Q: What does revPBE give for Yb2CdS4 [Fd-3m]?
A: The atomic volume is 25.9 Å³ per atom.
As measured, it has a volume of 24.24 Å³/atom (diffraction).

Task: estimate the HSE06 result for NaBaP3O9 [P2_12_12_1].
Answer: atomic volume 14.4 Å³ per atom
Experimentally, NaBaP3O9 (P212121) has a volume of 14.02 Å³/atom (diffraction).

Q: What does B3LYP give for hcp CrH?
A: The atomic volume is 9.0 Å³ per atom.

Task: estimate the revPBE result for AlB2-type YSi2.
Answer: atomic volume 19.5 Å³ per atom
Experimentally, it has a volume of 17.71 Å³/atom (diffraction).

Q: What does rev-vdW-DF2 give for PbBi2S4 [Pnma]?
A: The atomic volume is 25.1 Å³ per atom.
Experimentally, it has a volume of 25.03 Å³/atom (diffraction).

Q: What does r²SCAN+D4 give for CaC2 [I4/mmm]?
A: The atomic volume is 15.8 Å³ per atom.
As measured, CaC2 (P-1) has a volume of 16.32 Å³/atom (diffraction).

Q: What does r²SCAN+rVV10 give for LaNiO2 [P4/mmm]?
A: The atomic volume is 13.0 Å³ per atom.

Q: What does B3LYP give for B11 TiAu [P4/nmm]?
A: The atomic volume is 17.4 Å³ per atom.
When TiAu (Pm-3m) is measured, the volume is 17.23 Å³/atom (diffraction).

Task: estimate the r²SCAN0 result for α-BeH2 [Ibam].
Answer: atomic volume 7.8 Å³ per atom
As measured, it has a volume of 8.09 Å³/atom (diffraction).

Q: What does revPBE give for BaEr2ZnO5 [Pnma]?
A: The atomic volume is 14.2 Å³ per atom.
In the lab, it shows a volume of 13.61 Å³/atom (diffraction).

Task: estimate the LDA result for MoI2 [Cmce].
Answer: atomic volume 32.9 Å³ per atom
Measurements on it find a volume of 34.64 Å³/atom (diffraction).

Q: What does vdW-DF3-opt2 give for CuNb3O8 [P2_1/c]?
A: The atomic volume is 11.6 Å³ per atom.
In the lab, it shows a volume of 11.67 Å³/atom (diffraction).

Task: estimate the vdW-DF-cx result for melilite-type Sr2CdGe2OS6.
Answer: atomic volume 23.7 Å³ per atom

Q: What does MS2 give for α-Ag3VO4?
A: The atomic volume is 14.2 Å³ per atom.
As measured, it has a volume of 14.55 Å³/atom (153 K, diffraction).

Task: estimate the vdW-DF3-opt2 result for RbCuZrS3 [Cmcm].
Answer: atomic volume 22.1 Å³ per atom

Task: estimate the PET-OMat (a learned potential that was trained on PBE), at its own relaxed structure and not DFT's result for Heusler Rh2MnGe [Fm-3m].
Answer: atomic volume 14.0 Å³ per atom

Task: estimate the r²SCAN+D4 result for orthorhombic NdGaO3.
Answer: atomic volume 11.5 Å³ per atom
When it is measured, the volume is 11.44 Å³/atom (diffraction).

Q: What does PBE+D3 give for alpha-Ta5Si3 [I4/mcm]?
A: The atomic volume is 15.6 Å³ per atom.
Experimentally, Ta5Si3 (I4/mcm) has a volume of 15.76 Å³/atom (diffraction).

Q: What does LDA give for BaFeSi4O10 [P4/ncc]?
A: The atomic volume is 13.8 Å³ per atom.
In the lab, it shows a volume of 14.19 Å³/atom (diffraction).

Q: What does PBE give for Na2Zn3(SeO3)4 [C2/c]?
A: The atomic volume is 15.3 Å³ per atom.
When Na2Zn3(SeO3)4 (C2/c) is measured, the volume is 14.16 Å³/atom (293 K, diffraction).

Q: What does optB88-vdW give for NbF5 [C2/m]?
A: The atomic volume is 14.1 Å³ per atom.
When it is measured, the volume is 14.72 Å³/atom (diffraction).

Q: What does revPBE give for ScCl3 [R-3] (remark: it relaxed far from the starting structure)?
A: The atomic volume is 37.6 Å³ per atom.
Experiment gives it a volume of 26.11 Å³/atom (293 K, diffraction).

Task: estimate the RPBE result for BaFeF4 [Cmc2_1].
Answer: atomic volume 16.9 Å³ per atom
When BaFeF4 (Cmc21) is measured, the volume is 15.33 Å³/atom (diffraction).

Q: What does PET-OMATPES (a learned potential that was trained on r²SCAN), at its own relaxed structure and not DFT's give for α-Bi2O3 [P21/c]?
A: The atomic volume is 16.4 Å³ per atom.
Experiment gives it a volume of 16.51 Å³/atom (diffraction).